First-principles data

| crystal | space group | theory | remark | result | experimental value |
|---|---|---|---|---|---|
| Rb₂PrSmSe₄ | P2/m | r2SCAN+rVV10 | 4f levels left out | theoretical least direct gap 2.16 eV | - |
| Ce(TeO3)2 | P21/c | HSE06 | - | theoretical least direct gap 2.74 eV; theoretical band gap with spin-orbit coupling 2.61 eV; theoretical least direct gap with spin-orbit coupling 2.61 eV | - |
| C₁₀H₁₉N₂O₅P | P1̄ | HSE06 | - | theoretical least direct gap 6.82 eV; theoretical band gap with spin-orbit coupling 6.79 eV | - |
| Fr3La(AsO4)2 | P-3m1 | HSE06 | - | theoretical least direct gap 5.52 eV; theoretical band gap with spin-orbit coupling 5.48 eV; theoretical least direct gap with spin-orbit coupling 5.48 eV | - |
| IrSb2 | P21/c | HSE06 | - | theoretical least direct gap 1.07 eV; theoretical band gap with spin-orbit coupling 0.81 eV; theoretical least direct gap with spin-orbit coupling 1.10 eV | band gap = 0.98 eV (polycrystal, from high-temperature transport measurements) |
| KAuF₆ | R3̄m | GW (G0W0 from r2SCAN) | - | theoretical least direct gap 6.52 eV; quasiparticle weight at valence top 0.77; quasiparticle weight at conduction bottom 0.80; theoretical band gap with spin-orbit coupling 6.44 eV; theoretical least direct gap with spin-orbit coupling 6.49 eV | - |
| RbU₃O₉ | Cmmm | r2SCAN+U | - | theoretical least direct gap 1.46 eV; theoretical band gap with spin-orbit coupling 1.03 eV | - |
| K2MnZr3S8 | R3m | r2SCAN+rVV10 | - | theoretical least direct gap 0.84 eV | - |
| C₁₄H₄₀N₆O₁₆ | P1̄ | HSE06 | - | theoretical least direct gap 5.19 eV; theoretical band gap with spin-orbit coupling 5.17 eV | - |
| C21H16OS | P-1 | HSE06 | - | theoretical least direct gap 3.51 eV; theoretical band gap with spin-orbit coupling 3.48 eV | - |
| GdHBrF | R-3m | HSE06 | - | theoretical least direct gap 5.43 eV | - |
| SrCaCl2F2 | P4/nmm | HSE06 | - | theoretical least direct gap 6.95 eV; theoretical band gap with spin-orbit coupling 6.91 eV | - |